Simulation summary

vdW-DF3-opt2 gives Nd3Ga3Ge2O10S3 in P-62c an a-axis length of 10.060 angstrom and a unit-cell edge length c of 7.349 angstrom. Experiment gives Nd3Ga3Ge2O10S3 (P-62c) a = 10.016, c = 7.337 Å (hexagonal, single crystal).
PBE+U gives tantalum nickel sulfide in Cmcm an a-axis length of 3.444 angstrom, a length of lattice vector b of 13.947 angstrom and a unit-cell edge length c of 15.257 angstrom. In the lab, it shows a = 3.415, b = 12.146, c = 15.097 Å (orthorhombic, earlier experimental structure determination, on the paper's own axes).
HSE06+D3 gives apatite calcium fluoride phosphate an a-axis length of 9.293 angstrom and a unit-cell edge length c of 6.817 angstrom. Experimentally, Ca5(PO4)3F (P63/m) has a = 9.368, c = 6.884 Å (fluorapatite, 298 K, X-ray diffraction).
r²SCAN+D3 predicts that La2MgTiO6 in P21/c has an a-axis length of 5.542 angstrom, a length of lattice vector b of 5.561 angstrom, a unit-cell edge length c of 9.591 angstrom and an angle between the a and c axes of 125.22 °. When it is measured, a = 5.564 Å (powder XRD, on the paper's own axes).
OFR2 predicts that hexagonal close-packed thallium metal has an a-axis length of 3.483 angstrom and a unit-cell edge length c of 5.502 angstrom. As measured, it has a = 3.47, c = 5.52 Å (α, hcp).
r²SCANh predicts that AgVO2(IO3)2 in Pccn has an a-axis length of 10.660 angstrom, a length of lattice vector b of 17.857 angstrom and a unit-cell edge length c of 14.127 angstrom.
B3LYP predicts that anatase titania has an a-axis length of 3.781 angstrom and a unit-cell edge length c of 9.708 angstrom. In experiments on it, a = 3.785, c = 9.513 Å (anatase, powder, diffraction database).
PBE0 predicts that B2 PdIn has an a-axis length of 3.269 angstrom. When PdIn (Pm-3m) is measured, a = 3.246 Å (CsCl type).